First-principles data

BaHfFe2Si2 (P4mm) | DFT (LDA) | ΔEf: -0.49 eV/atom
MgZn (Fd-3m) | DFT (PBEsol) | theoretical density: 4.360 g cm⁻³ | ⟨dNN⟩: 2.810 Å | lattice parameter a: 6.489 Å | mean bond length between the Mg site and its 8 nearest neighbours: 2.810 Å
zincblende ZnS (F-43m), pressure: 6 GPa | DFT (PBE) | average high-frequency dielectric constant: 5.890; vs measured: ZnS (sphalerite, F-43m) at ambient pressure: electronic permittivity = 5.2
HfTaSi2 (Cmmm) | DFT (PBE) (remark: doubtful) | average DOS within approximately ±0.2 eV of the Fermi level: 0.492 states/eV per atom
CoZn2O3 (Cm) | SevenNet-l3i5 (machine-learned potential) | K0: 118 GPa
wurtzite ZnO (P63mc), +2% uniaxial strain along [11-20] | PET-MAD-S 1.6 (machine-learned potential) (remark: without LO-TO splitting) | highest optical phonon frequency at Γ: 538 cm^-1; vs measured: ZnO (P63mc): highest zone-centre phonon = 552 cm⁻¹ (the silent B1 mode, at 10 K, by inelastic neutron scattering, on a single crystal)
In2GaAs3 (I-4m2) | DFT (LDA) (remark: doubtful) | elastic stiffness constant C44: 41.46 GPa | Poisson's ratio (Hill): 0.291 | empirically estimated Vickers hardness: 4.660 GPa | isotropic aggregate VP: 4.303 km/s | shear sound speed (polycrystalline): 2.335 km/s | elastic Debye temperature θD: 263.1 K
PbGeCSi (P3m1) | PW91 (remark: doubtful: it includes the strain energy of another functional's geometry) | ΔEf: 0.66 eV/atom
Li6S2ClI (P4/mmm) | DFT (PBE) | ΔEf: -1.33 eV/atom
SrCaFe2O6 (P4/mmm) | SevenNet-l3i5 (machine-learned potential) | K0: 122 GPa
ZrTiSe4 (P-3m1) | PBE+D3(BJ) | ΔEf: -1.21 eV/atom
tetragonal SiS2 (I-42d), -1.5% equibiaxial strain in (001) | DFT (LDA) | static dielectric constant ε0: 8.3
CoPtNi2Si4 (Pm) | SevenNet-0 (machine-learned potential) (remark: without LO-TO splitting) | highest optical phonon frequency at Γ: 389 cm^-1
ordered SnReS3.5Se0.5 (P3m1), +1% equibiaxial strain in (0001) | PBE+D3(BJ) | average volume per atom: 20.3 Å³ per atom
YScLa2O6 (P21/c) | MACE-MPA-0 (machine-learned potential) | lowest optical phonon frequency at Γ (imaginary shown as negative): 81.60 cm^-1
CdNiS2 (R3m) | DFT (PBE) | lowest optical phonon frequency at Γ (imaginary shown as negative): 49.14 cm^-1